First-principles data

Zr3Ti2AlSi2N [Cmcm] by r2SCAN (remark: the magnetic order is undecided) → highest magnetic moment on any atom 0.41 μB, magnetization 0.08 T, modulus of the electron spin polarization P(EF) 11 %, min(E_non-FM) − EFM 0.4 meV per magnetic atom
Sn5PtBiLu5O21 [P-3m1] by r2SCAN → bulk modulus B0 193 GPa
Mg2MnTi3O8 [P213] by r2SCAN → highest magnetic moment on any atom 3.91 μB, magnetization 0.00 T, min(E_non-FM) − EFM -13 meV per magnetic atom
PdBa4As2 [R-3m] by r2SCAN+rVV10 (remark: without scattering by electrons; metallic, and in good metals electrons carry most of the heat; the lattice part leaves out scattering by electrons, so may be too high) → r2SCAN-BTE κl ∥ a at 300 K 1.09 W/m·K, lattice contribution to the thermal conductivity along b at 300 K (Boltzmann transport, r2SCAN meta-GGA) 1.09 W/m·K, lattice contribution to the c-axis thermal conductivity at 300 K from Boltzmann transport theory at the r2SCAN level 1.01 W/m·K, isotopically pure average lattice thermal conductivity at 300 K (r2SCAN, BTE) 1.07 W/m·K, largest eigenvalue of κ_lat (r2SCAN, phonon BTE, T = 300 K) 1.09 W/m·K
CdRb2SiTe4 [C2], (100) surface by r2SCAN+rVV10 → E_surf 0.26 J/m2
Ra4PdPt4Cd [C2/m] by PBEsol → shear modulus of elasticity 24 GPa, modulus of elasticity 65 GPa
Tc3Mo3NaTe3Se5 [R3] by r2SCAN with spin-orbit coupling → VBM spin splitting (r2SCAN) 7 meV, r2SCAN k-linear spin-splitting coefficient at the VBM 0.07 eV Å, Rashba character of the spin texture around the valence band maximum in r²SCAN 0.00 %, r²SCAN VB-edge uniaxial spin fraction 100 %, r²SCAN-calculated overall uniaxial share of spin polarisation at the valence band edge 100 %
ZnInVO4F2 [Pna21] by r2SCAN → phonon frequency ω of the strongest Raman-active mode with ω > 50 cm⁻¹ 858 cm-1, Raman scattering efficiency of the strongest peak above 50 cm⁻¹ 285.7 10⁻⁹ per cm and steradian, total Raman dS/dΩ (non-LO modes with ω > 50 cm⁻¹) 866.9 10⁻⁹ per cm and steradian, area of the dominant Raman line normalised to that of the whole spectrum 33 %, maximum zone-center phonon frequency without the nonanalytic correction 883 cm-1
BaAgP3 [P212121] by the RPA on the rivals' mixture (on r2SCAN's orbitals) → energy relative to the competing phase assemblage in the random-phase approximation 103 meV atom⁻¹
Zr4O5N [P-42m] by r2SCAN → bulk modulus B0 248 GPa
ZrHfCaN3 [P3m1] by r2SCAN → bulk modulus B0 204 GPa
Bi3As5O12 [P1] by DD-RSH-CAM with spin-orbit coupling → calculated band-gap energy 4.37 eV
NiS2O6F2 [P-3] by r2SCAN+U+rVV10 → volume 12.6 Å^3/atom
MnP-type PdSi, spin-orbit: if heavy by linear response in r2SCAN → λep 0.36
Sn6SiO8 [F-43m], (210) surface by r2SCAN → E_surf 0.50 J/m2
YSbTe4 [P4mm] by optB86b-vdW → volume 31.4 Å^3/atom
ReMoScC3 [P63mc] by r2SCAN → bulk modulus B0 308 GPa
NbTi2H7 [P-3m1] by a learned potential, harmonic, on a structure that the potential relaxed and DFT didn't → minimum optical mode frequency at Γ from a machine-learning force field (MLFF, imaginary modes negative) 135 cm-1, MLIP highest zone-center phonon frequency without the non-analytical correction 1549 cm-1, MLIP-predicted frequency of the softest cell-doubling mode (negative for an unstable mode) -48 cm-1, largest imaginary phonon frequency from a machine-learning potential (given as negative, 0 if none) -48 cm-1, MLIP maximum phonon frequency 1581 cm-1
NiTa2O6 [Pbcn] by r2SCAN+U → lowest Γ-point optical vibrational wavenumber 63 cm-1
In2HfO5 [Pnma] by r2SCAN → density 7.91 g/cm³, energy above the lowest-energy combination of other phases 109 meV atom⁻¹, atomisation energy per atom 5.64 eV atom⁻¹
SnInCu2Sr [P4/nmm] by r2SCAN → volume 22.2 Å^3/atom
Be5Se4S [R3m] by r2SCAN+rVV10 → density 3.95 g/cm³, energy above the lowest-energy combination of other phases 11 meV atom⁻¹, atomisation energy per atom 4.32 eV atom⁻¹
SnS [P41212] by r2SCAN+rVV10 → volume 25.2 Å^3/atom; vs lab value: SnS (Pnma): volume = 24.19 Å³/atom (diffraction)
AuIrS2 [R-3m], temperature: 300 by Boltzmann equation in PET-MAD, on a structure that the potential relaxed and DFT didn't → average lattice thermal conductivity at 300 K from the Boltzmann transport equation with a machine-learned potential 33.05 W/m·K, maximum directional lattice thermal conductivity κ_lat at T = 300 K (BTE with MLIP force constants) 37.41 W/m·K, κL along the lowest-κ direction at 300 K (MLIP, BTE) 30.87 W/m·K, κph anisotropy ratio (max/min, 300 K, MLFF + BTE) 1.21, orientation-averaged phonon thermal conductivity at 300 K excluding phonon-isotope scattering (BTE with MLIP force constants) 33.50 W/m·K, average phonon linewidth as a percentage of frequency at 300 K from a BTE calculation with a machine learning potential (MLP) 0.50 %
ZrHf3C4 [Cmmm] by r2SCAN → magnetic moment per atom 0.00 μB per atom
chalcopyrite ZnSiP2 [I-42d] by r2SCAN → formation energy per atom -0.40 eV atom⁻¹; vs lab value: formation enthalpy = -123.9 kJ/mol
W3Ta2Si10 [I4/mmm], (107) surface by r2SCAN → E_surf 2.31 J/m2
Au2Pd5O8 [P41212] by PBEsol → shear modulus of elasticity 32 GPa, modulus of elasticity 88 GPa
BeP2 [C2/c], carriers: electrons by full matrix elements in PBEsol, on HSE06's bands → mobility of electrons from a full-matrix-element calculation 460 cm2/V·s
CrF2 [Pnma] by r2SCAN+U → formation energy per atom -2.62 eV atom⁻¹; vs lab value: CrF2 (P21/c): formation enthalpy = -778 kJ/mol (298 K)
Ca2RhO4 [Cmce] by Meep, on r2SCAN → polarization extinction ratio (PER) of the wire grid at 248 nm 11.8 dB, WGP transmittance at 248 nm 62 %
FeCaN [P42/mmc] by r2SCAN → calculated band-gap energy 0.00 eV